Formula  Space group  Case  Method  Result  measured
ordered Hf$_{0.25}$Zr$_{0.25}$Ti$_{0.5}$O$_2$  C222, No. 21  +2% [010] uniaxial strain, lateral dimensions fixed  LAK  calculated band gap 2.86 eV  -
ordered Sn$_{0.25}$Ge$_{0.75}$  R3m, No. 160  -  r2SCAN  density of states within about 0.2 eV of the Fermi level 0.035 states/eV per atom  -
WTe$_2$ (tungsten telluride)  -  two-dimensional crystal  r²SCAN+rVV10  electron affinity 3.70 eV  -
Sn2GeSeTe2  P-3m1  +1.6% biaxial strain in the (0001) plane  PBEsol  volume 27.9 Å³ per atom  -
LiInTe$_2$ (lithium indium telluride)  R$\bar{3}$m, No. 166  -  SevenNet-l3i5 (machine-learned potential)  bulk modulus 31 GPa  -
SnWSe$_4$  -  two-dimensional crystal  PBEsol  work function 5.15 eV  -
VMo4  Fmmm  -  r²SCAN+rVV10  calculated band gap 0.00 eV  -
hexagonal GaInO$_3$  -  -1.5% isotropic strain within the (11$\bar{2}$0) plane  LDA  volume 11.1 Å³ per atom  unstrained GaInO3 (P63/mmc): volume = 11.42 Å³/atom (diffraction)